formula & space group & case & method & remark & result & experiment \\
\hline
A15 trimolybdenum silicide & - & - & B3LYP & - & heat of formation -0.19 eV per atom & formation enthalpy -113 kJ/mol \\
tetragonal Fe2B & I4/mcm & - & revTPSS & - & a-axis lattice constant 5.005 angstrom; cell length c 4.191 angstrom & a = 5.109, c = 4.248 Å (CuAl2 type) \\
Fe$_2$MnGa & Fm-3m, cubic & - & BEEF-vdW & - & mean atomic volume 12.3 Å³ per atom & - \\
CrB-type ScSi & Cmcm & - & HSEsol & - & mean atomic volume 17.6 Å³ per atom & - \\
Cs$_2$Sb & Pnma, orthorhombic & - & r2SCAN+D3 & - & theoretical E$_g$ 0.61 eV & - \\
wolframite indium tantalate & - & - & vdW-DF3-opt2 & - & heat of formation -2.54 eV per atom & - \\
NiCO$_3$ (nickel(II) carbonate) & R-3c, rhombohedral & - & r2SCANh & - & a-axis lattice constant 4.585 angstrom; cell length c 14.659 angstrom & a = 4.602, c = 14.729 Å (calcite structure, powder, 300 K, energy-dispersive XRD) \\
InBr (indium(I) bromide) & Cmcm, orthorhombic & - & r2SCAN0 & - & electronic dielectric constant 6.00 & electronic permittivity 6.5 \\
rock-salt lithium chloride & Fm-3m, cubic & - & optB86b-vdW & - & C$_{33}$ 62.9 GPa; C$_{44}$ 26.4 GPa; C$_{66}$ 26.4 GPa & C44 24.6 GPa (single crystal, 300 K) \\
KV4O10 & Cmcm & - & r2SCAN+U & - & heat of formation -2.38 eV per atom & - \\
AlB2-type tantalum diboride & - & - & BLYP & - & orientation-averaged shear modulus G 159 GPa; E$_{iso}$ 401 GPa; polycrystalline Poisson's ratio ν 0.259; C$_{11}$ 545 GPa; C$_{12}$ 131 GPa; C$_{13}$ 207 GPa & shear modulus 228 GPa (powder), Young's modulus 551 GPa (powder) \\
La$_2$Ti$_2$O$_7$ (lanthanum dititanate) & P2$_1$, monoclinic & using the r²SCAN-relaxed structure & HISS & - & theoretical E$_g$ 5.24 eV & optical gap 4.0 eV \\
Magnéli phase V$_5$O$_9$ & P-1, triclinic & - & AM05 & - & spin magnetic moment μ$_S$ on the vanadium atom 1.19 Bohr magnetons & - \\
Li$_2$ZnSnSe$_4$ & Pc, monoclinic & - & vdW-DF-cx & - & theoretical E$_g$ 1.53 eV & band gap 2.0 eV (powder, diffuse reflectance) \\
HgTe (mercuric telluride) & F-43m, cubic & - & HSEsol & without LO-TO splitting & maximum zone-center phonon frequency (no LO-TO splitting) 113 1/cm & HgTe (zinc blende, F-43m): highest zone-centre phonon 116 cm⁻¹ (film, 1.5 K, resonant Raman scattering) \\
rhombohedral cesium germanium tribromide & R3m, rhombohedral & using the r2SCAN-rVV10 relaxed structure & G₀W₀@r2SCAN & - & theoretical E$_g$ 2.20 eV & - \\